DFT results

r2SCAN predicts that TlYS2 (space group P63/mmc) has a ρ_calc of 5.668 g cm⁻³, an average nearest-neighbour interatomic distance of 2.876 Å, an a of 4.010 Å, a cell length c of 15.04 Å and an average nearest-neighbor distance at the 6-coordinate Y site of 2.754 Å. MACE-MPA-0 (machine-learned potential) gives Zr5SnBa4O15 (space group Cmmm) (remark: without LO-TO splitting) a highest-frequency Γ mode without LO–TO splitting of 750 cm-1. LDA gives AlScLa2O6 (space group P4/mmm) (under 1.5 GPa) a calculated E_gap of 2.81 eV. r2SCAN+D3(BJ) gives zirconium tetrabromide (ZrBr4) (space group P2/c) a volume of 32.6 Å³ per atom. SevenNet-0 (machine-learned potential) gives ScInO3 (space group R3c) an enthalpy of formation of -2.56 eV per atom. PBEsol predicts that ZnCu5 (space group P-3m1) (+2.4% isotropic strain within the (11-20) plane) has a calculated E_gap of 0.00 eV. PET-OMat-S (machine-learned potential) gives CrCeBa2S6 (space group P4/mmm) an elastic constant C44 of 14.47 GPa. PBEsol gives Ni3CoSi8 (space group Pmmm) (under 5 GPa) an a of 3.760 Å, a lattice parameter b of 5.280 Å, a cell length c of 7.519 Å, a ρ_calc of 5.114 g cm⁻³, an average nearest-neighbour interatomic distance of 2.283 Å and a minimum distance from Co to its nearest neighbors of 2.272 Å. revPBE+D3 gives gray selenium (Se) (uniaxially strained by -2.25% along [11-20]) a volume of 26.8 Å³ per atom. Experiment gives unstrained Se (P3121) a volume of 26.10 Å³/atom (diffraction). PET-OMAD-S (machine-learned potential) gives antifluorite lithium telluride (space group Fm-3m) (uniaxially strained by -4.5% along [001]) a strain-induced change in total energy of 4.886 meV/atom and a uniaxial stress (+ tensile, − compressive) of -1.670 GPa. PBE predicts that AlGaInP3 (space group P3m1) has an electron effective mass m* of 0.11 m_e. PBE gives WTi2VO8 (space group Pmmm) (-0.5% uniaxial strain along [100]) a volume of 10.8 Å³ per atom. PBEsol predicts that a two-dimensional structure of H2CdO2 (+2% equibiaxial in-plane strain) has an electron affinity χ of 2.19 eV. PBEsol gives a sheet of HfZr2S6 (+3% uniaxial strain in its plane, at right angles to a shortest lattice vector) a lateral strain ε_lat (in-plane) of -0.486 %. PBE predicts that AuB3Sb3 (space group Pm) has a volume of 22.5 Å³ per atom. PBE+U predicts that CsCrSe2O6 (space group P63mc) has an enthalpy of formation of -1.73 eV per atom. SevenNet-0 (machine-learned potential) gives In3NAs2 (space group P3m1) a volume of 24.6 Å³ per atom. LAK gives NbScSr2O6 (space group I4/m) (uniaxially strained by +1.5% along [100]) a strain-induced change in total energy of 1.889 meV/atom and a uniaxial stress (+ tensile, − compressive) of 3.218 GPa. PBE gives Au3RbS2 (space group C2/m) a calculated E_gap of 1.28 eV. Tersoff (force field) gives GeSi9 (space group Imm2) a lowest ω_opt(Γ) (< 0 if imaginary) of 113.9 cm-1. SevenNet-0 (machine-learned potential) gives alpha-silicon nitride (space group P31c) a volume of 10.7 Å³ per atom. As measured, it has a volume of 10.49 Å³/atom (diffraction). PET-OMat-S (machine-learned potential) gives VCd2AsO7 (space group C2/m) (+1.8% shear, axes [100] and [010]) a strain-induced change in total energy of 0.500 meV/atom and a shear stress of 0.620 GPa. PBEsol predicts that Na2Zn2O3 (space group P21/c) (-2.4% biaxial strain in the (100) plane) has a volume of 12.4 Å³ per atom. Measurements on unstrained Na2Zn2O3 (P21/c) find a volume of 12.91 Å³/atom (diffraction). MACE-MPA-0 (machine-learned potential) predicts that Ir7PtGe7Si (space group Cm) (remark: without LO-TO splitting) has a highest-frequency Γ mode without LO–TO splitting of 384 cm-1. PBE predicts that niobium-tin (Nb3Sn) (space group Pm-3m) (-1.5% isotropic strain within the (111) plane) has a mean density of states in a window of roughly ±0.2 eV centred on EF of 1.004 states/eV per atom, an average vF of 3.043 10⁵ m/s, a strain-induced change in total energy of 8.329 meV/atom and a mean biaxial stress (tension positive) of -4.551 GPa. PBEsol gives GaRbO2 (space group Fd-3m) an electron effective mass m* of 0.31 m_e. PET-OMAD-S+D3(BJ) (machine-learned potential) gives ZnMgO2 (space group Cm) (-1.5% isotropic strain within the (001) plane) a volume of 11.5 Å³ per atom. r2SCAN predicts that cesium copper trichloride (CsCuCl3) (space group P63/mmc) has a mean density of states in a window of roughly ±0.2 eV centred on EF of 1.080 states/eV per atom. rev-vdW-DF2 gives Mo4S5SeTe2 (space group P3m1) (at 3 GPa) (remark: doubtful) a mean density of states in a window of roughly ±0.4 eV centred on EF of 0.116 states/eV per atom. MACE-MPA-0 (machine-learned potential) gives Ti4InAlN2 (space group P-6m2) a lowest ω_opt(Γ) (< 0 if imaginary) of 78.51 cm-1. SevenNet-0 (machine-learned potential) predicts that W3Nb3C2N4 (space group Cm) (+2.25% isotropic strain within the (001) plane) has a volume of 10.9 Å³ per atom. HSE06 gives a two-dimensional structure of PtAsF (uniaxially strained in-plane by +0.75%, normal to a shortest lattice vector) a calculated minimum vertical band gap of 3.040 eV.